DFT results

[DFT (r2SCAN)] Al1 Ca1 Li1 Mg2 N4 Sr1 (space group No. 12): atomic volume = 12.8 Å3/atom
[DFT (r2SCAN)] As6 Hf1 O24 Sc4 Zn1 (space group No. 12): atomic volume = 13.0 Å3/atom
[DFT (r2SCAN)] C18 Cu1 K17 N18 O18 (space group No. 5): atomic volume = 14.2 Å3/atom
[r²SCAN+rVV10] C1 Se1 Th2 (space group No. 166): atomic volume = 22.6 Å3/atom
[DFT (LDA)] Cu4 La1 P2 (space group No. 136): atomic volume = 14.2 Å3/atom
[DFT (r2SCAN)] Ga33O47 (space group Pm): atomic volume = 10.9 Å3/atom
[r²SCANh] Al1 Ca16 La7 O48 Sb8 (space group No. 1): atomic volume = 13.7 Å3/atom
[DFT (r2SCAN)] Mo5Os4Ir15 (space group P-6m2): atomic volume = 14.3 Å3/atom
[DFT (r2SCAN)] Pt4 Th3 (space group No. 148): atomic volume = 22.7 Å3/atom
[DFT (r2SCAN)] BaCu2VO5 (space group P212121): atomic volume = 14.3 Å3/atom
[DFT (r2SCAN)] MgGa2SiP4 (space group I-4): atomic volume = 20.6 Å3/atom
[DFT (r2SCAN)] CeYN2 (space group R-3m): atomic volume = 15.5 Å3/atom
[DFT (r2SCAN)] YGa (space group Cmcm): atomic volume = 23.9 Å3/atom; vs experimental value: volume 23.79 Å³/atom (diffraction)
[DFT (r2SCAN)] Ni1 Rh2 Ti1 (space group No. 131): atomic volume = 13.1 Å3/atom
[r²SCAN0] Ba1 F1 H3 Mg1 (space group No. 62): atomic volume = 15.9 Å3/atom
[hybrid DFT (HSE06)] Ge1 O5 Sr3 (space group No. 130): atomic volume = 16.0 Å3/atom
[DFT (r2SCAN)] F2 La2 Li1 Lu1 O8 Si2 (space group No. 2): atomic volume = 13.0 Å3/atom
[DFT (r2SCAN)] B3 Na3 O12 Te2 (space group No. 230): atomic volume = 9.2 Å3/atom
[DFT (r2SCAN)] Ir1 Os1 (space group No. 187): atomic volume = 14.1 Å3/atom
[DFT-PBEsol] As1 Au8 Cu1 (space group No. 162): atomic volume = 18.1 Å3/atom
[DFT (r2SCAN)] As4 Cs1 Gd2 Ru8 Si4 (space group No. 123): atomic volume = 22.1 Å3/atom
[r²SCAN+rVV10] Ag1 Cd4 Li3 Rh4 Sn4 (space group No. 111): atomic volume = 16.8 Å3/atom
[DFT (r2SCAN)] Mg2ScO2(BO3) (space group Pbam): atomic volume = 10.1 Å3/atom
[DFT (r2SCAN)] orthorhombic praseodymium gallate: atomic volume = 11.7 Å3/atom